compound & space group & case & expt. & method & remark & top optical phonon [cm⁻¹] \\
\hline
ScTeBr & C2/m, #12 & - & - & HSE06+D3(BJ) & without LO-TO splitting & 304 \\
β-Sn & I41/amd & - & highest zone-centre phonon 125.1 cm⁻¹ (beta-Sn, body-centred tetragonal, 300 K, Raman scattering) & optB88-vdW & without LO-TO splitting & 119 \\
NaScBi$_2$O$_6$ & R3, #146 & -3% biaxial strain in the (0001) plane & - & r²SCAN & without LO-TO splitting & 595 \\
ordered Hg$_{0.2}$Zn$_{0.8}$S$_{0.2}$Se$_{0.8}$ & I$\bar{4}$m2, #119 & - & - & PET-OMAD-S+D3(BJ) (machine-learned potential) & without LO-TO splitting & 301 \\